r²SCAN+SOC run on orthorhombic Rb₂PdS₂ [Immm, #71] finished: theoretical smallest direct gap = 1.806 eV
PET-MAD-S 1.6 (machine-learned potential) run on rhombohedral Ga₆AlN₇ [R3m, #160] finished: volume = 11.2 Å3/atom
r2SCAN meta-GGA run on trigonal In₃AlP₂Sb₂ [P3m1, #156] finished: volume = 28.9 Å3/atom
PET-OMat-S+D3(BJ) (machine-learned potential) run on SrBaSeTe [R3m] finished: lowest optical-branch frequency at the BZ center (negative for an imaginary mode) = 80.49 cm⁻¹
DFT (PBEsol) run on L12 CrPd3 [Pm-3m] finished: formation enthalpy = -0.06 eV/atom
HSE06 hybrid DFT run on rhombohedral BaB₂HfO₆ [R3̄, #148], -1% uniaxial strain along [11-20] finished: lowest optical-branch frequency at the BZ center (negative for an imaginary mode) = 82.07 cm⁻¹
rMS-RPBEl run on hexagonal MoAu₃ [P6₃/mmc, #194] finished: volume = 16.8 Å3/atom
PET-OMat-S (machine-learned potential) run on tetragonal MgNbNi₂ [P4/mmm, #123] finished: lowest optical-branch frequency at the BZ center (negative for an imaginary mode) = 145.1 cm⁻¹
DFT-LDA run on monoclinic Ga₂AlAsSe₂S [Cm, #8] finished: theoretical band gap Eg = 0.91 eV
r2SCAN meta-GGA run on half-Heusler titanium cobalt antimonide [F4̄3m, #216], -1% uniaxial strain along [110] finished: mass density = 7.606 g/cm3, mean nearest-neighbor separation = 2.519 Å, min. Co–1NN distance = 2.516 Å, longest Co–neighbour distance in the first coordination sphere = 2.546 Å, average transverse strain = 0.284 %
DFT (PBEsol) run on tetragonal Sc₂InAlC [P4/mmm, #123] finished: intrinsic resistivity at 300 K = 28.4 μΩ-cm
HSE06 hybrid DFT run on tetragonal YSc₂InN₄ [I4̄m2, #119], -2.4% biaxial strain in the (001) plane, other dimensions held finished: theoretical smallest direct gap = 1.790 eV
HSE06 hybrid DFT run on HfZr4Ag [P4/mmm] finished: lowest optical-branch frequency at the BZ center (negative for an imaginary mode) = 66.34 cm⁻¹
PET-OMAD-S (machine-learned potential) run on orthorhombic Ta₅Mo [Cmmm, #65] finished: lowest optical-branch frequency at the BZ center (negative for an imaginary mode) = 77.45 cm⁻¹
r²SCAN+rVV10 run on trigonal Ti₂Sn₂PtS₁₀ [P3̄m1, #164], on the lattice of Zr2Sn2PtS10 finished: lowest optical-branch frequency at the BZ center (negative for an imaginary mode) = 13.16 cm⁻¹
r²SCAN+rVV10 run on rhombohedral Be₃MgSeTe₃ [R3m, #160] finished: effective mass of electrons = 0.39 mₑ
r2SCAN meta-GGA run on rhombohedral Zn₂SnSiO₆ [R3, #146], +3.6% biaxial strain in the (11-20) plane, other dimensions held (remark: without LO-TO splitting) finished: maximum zone-center phonon frequency (no LO-TO splitting) = 695 cm⁻¹
r2SCAN meta-GGA run on face-centered cubic elemental silver, +2% uniaxial strain along [110] finished: volume = 17.4 Å3/atom [expt.: unstrained Ag (Fm-3m): volume = 16.87 Å³/atom (diffraction)]
HISS run on tetragonal TiNbGa₂As₂ [P4mm, #99], on the lattice of TiNbSi2As2 finished: theoretical band gap Eg = 0.00 eV
HSE06 hybrid DFT run on monoclinic BaAg₂SiS₂Te₂ [C2, #5], +2.4% biaxial strain in the (001) plane finished: volume = 29.1 Å3/atom
rigid-ion Morse (force field) run on monoclinic calcium tin oxide [C2/m, #12] finished: volume = 13.7 Å3/atom [expt.: CaSnO3 (Pm-3m): volume = 10.97 Å³/atom (diffraction)]
r2SCAN meta-GGA run on rhombohedral CdHg₆Te₇ [R3m, #160] finished: lowest optical-branch frequency at the BZ center (negative for an imaginary mode) = 13.14 cm⁻¹
PET-OMat-S (machine-learned potential) run on MnPd5P [P4/mmm] finished: C44 = 53.57 GPa, isotropic Poisson ratio (VRH) = 0.333, polycrystalline longitudinal elastic wave velocity vl = 4.828 km/s, isotropic aggregate VS = 2.414 km/s, Debye temperature (elastic) = 325.6 K
LDA (VWN) run on Ba2CaPbSe4 [P2/m] (remark: doubtful) finished: hole eff. mass (directional harmonic avg.) = 0.602 mₑ